Computed values

formula	space group	case	measured	method	remark	result
tetragonal Nb6WRh	I4/mmm, no. 139	-	-	HSE12s	-	density of states N(E) averaged over approximately EF ± 0.4 eV 0.595 states/eV per atom
monoclinic Zr2WCrMo2	C2/m, no. 12	-	-	r²SCAN	-	density of states N(E) averaged over approximately EF ± 0.4 eV 0.601 states/eV per atom; mixing energy relative to Zr2WMo3 and Zr2WCr3 in the R-3m structure 9.177 meV/atom
trigonal Hf2SnS5Te	P3m1, no. 156	neutral Te interstitial (Te_i), cell size N_atoms = 36	-	HISS	doubtful	density of states N(E) averaged over approximately EF ± 0.4 eV 0.058 states/eV per atom
trigonal Ba3InSb2O9	P-3m1, no. 164	neutral O monovacancy (V_O) (next to 1 In and 1 Sb), cell size N_atoms = 45	-	mBEEF	-	density of states N(E) averaged over approximately EF ± 0.4 eV 0.061 states/eV per atom
hexagonal SrRh2	P6_3/mmc, no. 194	Ag atom occupying a Rh lattice site (Ag_Rh) (site 1 of 2), 12.5% Ag-doped	-	GGA-PBEsol	-	density of states N(E) averaged over approximately EF ± 0.4 eV 1.029 states/eV per atom
orthorhombic GeS (germanium monosulfide)	Amm2, no. 38	neutral Ge-on-S antisite (Ge_S) (4-fold site), cell size N_atoms = 24	-	rVV10	-	density of states N(E) averaged over approximately EF ± 0.4 eV 0.226 states/eV per atom
tetragonal LaRhAl4Si2	P4/mmm, no. 123	Sn atom occupying an Al lattice site (Sn_Al), sublattice concentration 1/16	-	GGA-PBEsol	-	density of states N(E) averaged over approximately EF ± 0.4 eV 0.317 states/eV per atom
kingstonite (Rh3S4)	C2/m	neutral S vacancy (site 1 of 4), 42-atom cell	-	GGA-PBEsol	-	density of states N(E) averaged over approximately EF ± 0.4 eV 0.302 states/eV per atom
tetragonal HgCr2Se4 (mercury chromium selenide)	I4_1/amd, no. 141	-	HgCr2Se4 (Fd-3m): ordered moment 3 μB (for Cr, 2 K, saturation magnetization per Cr ion)	r2SCAN+rVV10	-	density of states N(E) averaged over approximately EF ± 0.4 eV 0.095 states/eV per atom; spin polarization ratio near the Fermi energy 60.07 %; highest spin moment of any atom 3.072 Bohr magnetons
PdCuP2O7	C2	-	-	GGA-PBEsol	not the ground state	density of states N(E) averaged over approximately EF ± 0.4 eV 0.594 states/eV per atom; spin polarization ratio near the Fermi energy -5.12 %; highest spin moment of any atom 0.654 Bohr magnetons
tetragonal Ni5GaSe8	I-4m2, no. 119	-	-	HSE06	-	density of states N(E) averaged over approximately EF ± 0.4 eV 0.502 states/eV per atom
Ni3Sb2As2	P21/c	-	-	HISS	-	density of states N(E) averaged over approximately EF ± 0.4 eV 0.342 states/eV per atom